DFT results

orthorhombic ScTaRu<sub>2</sub>Si<sub>2</sub> (space group Pmn2<sub>1</sub>) was studied in PET-OMat-S (machine-learned potential), where its softest optical mode frequency at q = 0 (negative if unstable) equals 91.46 cm-1. Within PBE+D3, the (0001) surface of corundum-type In2O3 (space group R-3c) (7.3 Å film) is found to have a calculated bandgap of 1.60 eV. When bulk In2O3 (corundum (α), R-3c) is measured, the optical gap is 3.7 eV. α-Cr(001) surface (film thickness 10.0 Å) was studied in MEAM (force field), where its γ<sub>surf</sub> equals 2.36 J m-2. Experimentally, Cr (Im-3m) has a mean surface energy of 2.3 J/m² (solid-vapor, at the melting point). Within PBEsol, orthorhombic Hf<sub>2</sub>NbN<sub>3</sub>(001) surface (space group Cmcm) (film thickness 6.7 Å) is found to have a density of electronic states g(E) within roughly 0.2 eV on either side of the Fermi level of 0.429 states/eV per atom. Within PBEsol, trigonal Cd<sub>6</sub>SeS<sub>5</sub> (space group P31m) is found to have an average electron effective mass of 0.11 mₑ. Within PBE, monoclinic In<sub>4</sub>AlSb<sub>2</sub>As<sub>3</sub> (space group C2) is found to have a mixing energy relative to In<sub>4</sub>AlSb<sub>5</sub> and In<sub>4</sub>AlAs<sub>5</sub> in the I-4 structure of 13.34 meV atom⁻¹. orthorhombic ThCr<sub>2</sub>B<sub>6</sub> (space group Immm) was studied in rVV10 (remark: doubtful: it includes the strain energy of another functional's geometry), where its formation energy per atom equals -0.52 eV atom⁻¹. Within PBE, orthorhombic ordered Zr<sub>0.5</sub>Ti<sub>0.5</sub>Si (space group Pmn2<sub>1</sub>) is found to have a lattice constant a of 3.729 angstrom, a lattice parameter b of 6.768 angstrom and a unit-cell parameter c of 5.184 angstrom. rhombohedral perovskite LaAlO<sub>3</sub> was studied in PBEsol, where its elastic stiffness constant C<sub>44</sub> equals 100.8 GPa, its Poisson's ratio (Voigt–Reuss–Hill average) equals 0.350, its longitudinal sound speed in the polycrystalline material equals 6.560 km s⁻¹, its polycrystalline transverse sound velocity equals 3.151 km s⁻¹ and its Θ<sub>D</sub> (elastic) equals 477.3 K. In experiments on LaAlO3 (R-3c), the C44 is 121 GPa (Brillouin scattering and ultrasound). Within LDA, NaCl-type TlI(001) surface (film thickness 3.6 Å) is found to have a calculated bandgap of 2.54 eV. Experiment gives bulk TlI (Cmcm) a band gap of 2.8 eV. rhombohedral MgPdO<sub>2</sub> (space group R-3m) was studied in PBEsol, where its formation energy per atom equals -1.26 eV atom⁻¹. Within HSE06, rhombohedral Zn<sub>2</sub>NCl (space group R3m) is found to have a calculated bandgap of 1.15 eV. Measurements on Zn2NCl (Pna21) find a band gap of 3.21 eV. Within PBEsol, P on the S site (P<sub>S</sub>) in sulvanite-type Cu<sub>3</sub>TaS<sub>4</sub> (sublattice concentration 1/16) is found to have a lattice constant a of 5.452 angstrom, an average distance from the impurity site to the 4 nearest atoms of 2.327 angstrom and a lattice volume change on a per-atom basis of 0.257 %. Within PBE, TiTaN2 (space group P-3m1) is found to have a density of electronic states g(E) within roughly 0.4 eV on either side of the Fermi level of 0.545 states/eV per atom. Within PBEsol, monoclinic VNbSe<sub>5</sub> (space group P2/m) is found to have a volume of 25.1 Å³/atom. Within r2SCAN, zinc-blende GaAs(110) surface (space group F-43m) (film thickness 22.0 Å) (remark: doubtful: it includes the strain energy of another functional's geometry) is found to have a γ<sub>surf</sub> of 0.72 J m-2. Experimentally, it has a surface energy of 0.73 J/m² (single crystal, (110) face, indentation bend fracture). Within r2SCAN, a neutral Rb-on-Au antisite defect (Rb<sub>Au</sub>) in orthorhombic RbAuSe (space group Cmcm) (biaxially strained by +1.5% in the (001) plane, supercell of 24 atoms, pure-element chemical potentials) (remark: doubtful: it includes the strain energy of another functional's geometry) is found to have an E<sub>f</sub> of -0.18 eV. triclinic Hg<sub>2</sub>Mg<sub>5</sub>ZnS<sub>4</sub>Se<sub>4</sub> (space group P1) was studied in PET-OMat-S+D3(BJ) (machine-learned potential), where its bulk elastic modulus equals 54 GPa. Within LAK, N on the O site (N<sub>O</sub>) (next to 2 Ge and 1 Hf) in orthorhombic HfGe<sub>2</sub>SiO<sub>8</sub> (space group Cmmm) (12.5% N substitution) is found to have a M<sub>tot</sub> per cell of 1 μ_B and a largest single-site spin moment (m<sub>max</sub>) of 0.600 μ_B. Within WC, orthorhombic TaMo<sub>2</sub>(100) surface (space group Fmmm) (film thickness 9.5 Å) (remark: doubtful: it includes the strain energy of another functional's geometry) is found to have a γ<sub>surf</sub> of 3.62 J m-2. Within LDA, the (110) surface of rock-salt TiN (space group Fm-3m) (9.0 Å film) is found to have a density of electronic states g(E) within roughly 0.2 eV on either side of the Fermi level of 0.396 states/eV per atom. A neutral N self-interstitial (N<sub>i</sub>) in tetragonal ordered Ge<sub>0.5</sub>Si<sub>2.5</sub>N<sub>4</sub> (space group I-4) (supercell of 28 atoms) was studied in r2SCAN+D3(BJ)-ATM, where its M<sub>tot</sub> per cell equals 1 μ_B and its largest single-site spin moment (m<sub>max</sub>) equals 0.205 μ_B. Within PBEsol, the (100) surface of YCo2Ge2 (space group I4/mmm) (7.8 Å film) is found to have a γ<sub>surf</sub> of 2.00 J m-2. A nanosheet of monoclinic NaGeI<sub>3</sub> (space group P2<sub>1</sub>/m) (2L) was studied in PBE0@PBE, where its ionization potential equals 6.84 eV.